First-principles data

Formula	Symmetry	System	Functional	Remark	Net magnetic moment [μB/atom]	experiment
orthorhombic ThFe2CSi	Cmcm, no. 63	(100) face, thickness t = 5.8 Å	r2SCAN+rVV10	-	0.60	-
monoclinic ordered FeS0.5Te0.5	P21/m, no. 11	nanosheet, thickness 1 layer	WC	doubtful	0.23	-
rhombohedral Sc2FeCoO6	R3, no. 146	-	DFT-HSE06	-	0.50	-
tetragonal VZr2NbO8	I-4, no. 82	-	DFT-PBEsol	-	0.17	-
monoclinic HfVSe4	P2/m, no. 10	nanosheet, N = 2 layers	DFT (LDA)	-	0.18	-
LiAg	-	(110) film, about 13 Å thick, with Ti for the outermost Li	DFT-PBEsol	-	0.10	-
monoclinic SbVSe4	P2/m, no. 10	nanosheet, N = 2 layers	DFT (LDA)	doubtful: the cells may differ in a second way, such as a distortion that only some of them made, so their differences needn't come from the stated change	0.00	-
tetragonal ordered FeSe0.5Te0.5	P4/nmm, no. 129	nanosheet, thickness 1 layer	PBE+D3(BJ)	-	0.93	-
tetragonal MnCoPd6	P4/mmm, no. 123	-	DFT-PBEsol	-	0.94	-
monoclinic VRu2IrO8	Pm, no. 6	-	DFT-r2SCAN	-	0.06	-
monoclinic LiCoF4	P21/c, no. 14	(010) face, thickness t = 7.2 Å	DFT-PBE	not the ground state; doubtful	0.44	-
Ni3S2	-	(10-11) slab, t ≈ 8 Å, outermost Ni atoms replaced with V	DFT-PBEsol	-	0.36	-
MnO	-	(001) slab, t ≈ 11 Å, outermost Mn atoms replaced with Cu	DFT-PBE	-	1.31	-
cubic CoGe	Pm-3m, no. 221	(110) face, thickness t = 6.1 Å	AM05	-	0.00	-
trigonal EuCd2As2	P-3m1, no. 164	(0001) face, thickness t = 21.3 Å	DFT-r2SCAN	-	1.40	-
monoclinic NiV2O6	C2/m, no. 12	nanosheet, thickness 1 layer	DFT (LDA)	-	0.22	-
MnAs	Pnma	-	DFT-PBEsol	-	0.81	MnAs (NiAs type, P63/mmc): saturation moment per atom 1.7 μB
Cd2MnS3	Imm2	-	DFT-PBE	-	0.83	-
dhcp Co	-	(0001) face, thickness t = 10.1 Å	DFT-PBE	-	1.64	-
orthorhombic CoFe	Amm2, no. 38	-	DFT-PBE	-	2.18	CoFe (CsCl type (B2), Pm-3m): saturation moment per atom 2.35 μB (atomically ordered)
monoclinic ZrVS2Se2	Pm, no. 6	-	DFT (LDA)	-	0.17	-
orthorhombic CrGeTe2	Pnnm, no. 58	-	DFT-PBEsol	-	1.00	-
tetragonal MnAu2	I4/mmm, no. 139	(001) face, thickness t = 12.9 Å	DFT-PBE	-	1.38	-
Heusler MnNi2Ge	Fm-3m	(110) surface, 4.1 Å film	DFT-PBE	-	1.18	-
Ni	-	(001) face, thickness t = 5.3 Å	DFT-PBE	-	0.72	-
tetrataenite (NiFe)	-	(110) face, thickness t = 5.2 Å	DFT-PBEsol	-	1.72	-
NiAs-type VP	P63/mmc	(10-10) surface, 10.9 Å film	DFT-PBE	doubtful	0.23	-
α-Fe	-	(110) face, thickness t = 3.9 Å	DFT (LDA)	-	2.45	-
tetragonal CuCoMnNi	P4mm, no. 99	-	DFT-PBE	-	0.94	-
L10 FePt	-	-	DFT-PBEsol	-	1.62	net moment 1.7 μB/atom
NbMnGe4	C2/m	-	DFT-PBE	-	0.25	-
tetragonal KFe2As2	I4/mmm, no. 139	(101) face, thickness t = 7.2 Å	DFT-PBE	-	0.65	-